First-principles data

Task: estimate the SOGGA result for triclinic In3Lu3S4Se2 (P1).
Answer: ΔHf -1.3 eV per atom

Task: estimate the evGW0@r2SCAN result for orthorhombic Al2In3P3Sb2 (Imm2) (+1% uniaxial deformation along [100], cell otherwise fixed).
Answer: calculated lowest direct bandgap 1.155 eV

Q: What does PBEsol give for FeCo2Ge4 (C2/m) (+2.4% biaxial strain in the (001) plane)?
A: The DOS near EF (about ±0.2 eV) is 0.567 states/eV per atom, the spin polarisation in the vicinity of the Fermi level is -14.97 %, the highest spin moment of any atom is 0.392 μ_B, the strain energy per atom is 10.98 meV atom⁻¹ and the mean in-plane stress (negative in compression) is 4.806 GPa.

Q: What does CAM-B3LYP give for orthorhombic GeSSeSn (Pmm2)?
A: The calculated lowest direct bandgap is 3.242 eV.

Task: estimate the HSE06+D3 result for SiCl4 (I-43m) (at 1 GPa).
Answer: calculated energy gap 7.2 eV

Task: estimate the PBEsol result for tetragonal sodium iron antimonide NaFe2Sb2 (I4/mmm) (-0.8% strain applied along the [100] axis).
Answer: net spin moment 0.8 μB/atom

Q: What does PBEsol give for Ir3CuAl4 (I4/mmm) (I4/mmm order with 42% unlike pairs)?
A: The mean atomic volume is 13 A^3/atom.

Q: What does r2SCAN give for K3Ag2AuAs2 (C2/m) (-2.4% biaxial strain in the (001) plane)?
A: The distance from As to its farthest first-shell neighbor is 2.566 Å and the (001) out-of-plane strain is 1.823 %.

Q: What does LDA give for monoclinic silicon tetrahydride (C2/c) (pressure: 4 GPa)?
A: The calculated lowest direct bandgap is 5.198 eV.

Task: estimate the HSE06 result for YAgCd (C2/m) (remark: doubtful: it relaxed to a cell whose proportions differ from the given one's by over 8%).
Answer: mean atomic volume 23 A^3/atom

Q: What does GLLB-SC give for RbKCl2F12 (R-3) (+2% biaxial strain in the (11-20) plane)?
A: The calculated energy gap is 5.3 eV.

Q: What does SevenNet-l3i5 (machine-learned potential) give for orthorhombic Mn4CoNi3 intermetallic (Fmm2)?
A: The ΔHf is -0.1 eV per atom.

Task: estimate the HSE06+D3 result for ZnSnO2 (Imma).
Answer: calculated lowest direct bandgap 2.627 eV

Task: estimate the r2SCAN+rVV10 result for trigonal silicon(IV) selenide (P-3m1) (+0.75% equibiaxial strain in (0001)).
Answer: mean atomic volume 22 A^3/atom
As measured, unstrained SiSe2 (Ibam) has a volume of 28.28 Å³/atom (diffraction).

Task: estimate the MGGAC result for trigonal CSi7Sn4 (P3m1).
Answer: DOS near EF (about ±0.4 eV) 0.077 states/eV per atom

Task: estimate the optPBE-vdW result for Zr2TiCo2Si3 (Cmc21).
Answer: DOS near EF (about ±0.4 eV) 0.797 states/eV per atom